double perovskite Sr2NiTeO6 (C2/m): calculated and measured properties

Volume: calculated: PET-OMat-S (machine-learned potential) 12.87 Å³/atom; HSE06 12.37 Å³/atom; r²SCAN 12.36 Å³/atom; r2SCAN+U 12.42 Å³/atom; PBEsol 12.22 Å³/atom | lab: 12.33 Å³/atom (diffraction)
Band gap: calculated: r2SCAN+U 2.96 eV; PBEsol 0.39 eV; PBE 0.56 eV; HSE06 3.82 eV; r²SCAN 1.71 eV | lab: 3.97 eV (optical gap, at room temperature, by diffuse reflectance, on a powder); 3.71 eV (powder, 298 K, diffuse reflectance)
Néel temperature: calculated: r2SCAN+U 23 K | lab: 35 K (monoclinic double perovskite, powder)